First-principles data

| Crystal | Symmetry | Case | Functional | Remark | Result | expt. |
|---|---|---|---|---|---|---|
| Pr2Zn2Al4SiGe | Amm2 | - | PET-OMat-S (machine-learned potential) | - | bulk modulus B0 75 GPa | - |
| TiGeO4 | Cmmm | at 5 GPa | SCAN+rVV10 | - | atomic volume 9.7 Å³ per atom | - |
| B2 IrAl | Pm-3m | -1.5% uniaxial strain along [001] | r2SCAN-L | - | DOS within ~0.2 eV of EF 0.335 states/eV per atom; Fermi-surface average of vF 3.293 10⁵ m/s; strain-induced change in total energy 2.807 meV/atom; applied uniaxial stress (σ > 0 for tension) -4.271 GPa | - |
| NaBiHf2O6 | R3 | - | SevenNet-0 (machine-learned potential) | - | E_form -2.74 eV/atom | - |
| Cu2CdSnS2Se2 | C2 | - | MACE-MPA-0 (machine-learned potential) | - | E_form -0.40 eV/atom | - |
| Ba₂ZnPb | Fm-3m | - | HSE12+SOC | - | calculated band gap Eg 0.00 eV | - |
| Zr2SSe2Te | Cm | -1% uniaxial strain along [010] | rVV10 | - | wavenumber of the lowest-lying optical phonon at the Brillouin zone centre (negative if imaginary) 61.07 cm^-1 | - |
| tetragonal Ru₂Ge₃ | - | under 6 GPa pressure | HSE | - | lattice parameter a 5.657 angstrom; c-axis lattice parameter 9.120 angstrom; theoretical density 9.560 g/cm³; avg. NN distance rNN 2.376 angstrom; smallest first-neighbour distance of germanium 2.351 angstrom; longest Ge bond length in the first coordination shell 2.574 angstrom | Ru2Ge3 (P-4c2) at ambient pressure: a = 5.67, c = 9.184 Å (diffraction); Ru2Ge3 (orthorhombic, Pbcn) at ambient pressure: density 9.23 g/cm³ |
| Ti2W | I4/mmm | - | r²SCAN | without LO-TO splitting | highest-frequency Γ mode without LO–TO splitting 280 cm^-1 | - |
| Ba2CdGa2O6 | C2/m | - | r²SCAN | doubtful | directionally averaged hole effective mass (harmonic mean) 1.305 m_e | - |
| La2Ni2GeP | P-6m2 | - | r²SCAN | - | DOS within ~0.2 eV of EF 0.581 states/eV per atom; isotropically averaged Drude plasma energy 2.902 eV; intraband plasma frequency ωp (E ∥ ab) 3.504 eV; intraband plasma frequency ωp (E ∥ c) 0.846 eV; ρ × λ (directional average) 25.69 10⁻¹⁶ Ω m²; basal-plane resistivity scaling figure of merit (ρ0λ) 18.32 10⁻¹⁶ Ω m² | - |
| La₂ZnO₄ | I4/mmm | - | BEEF-vdW | - | directionally averaged hole effective mass (harmonic mean) 0.775 m_e; VRH shear modulus G 51.82 GPa; Young's modulus E in the Hill approximation 135.7 GPa; c11 199.4 GPa; c12 144.9 GPa | - |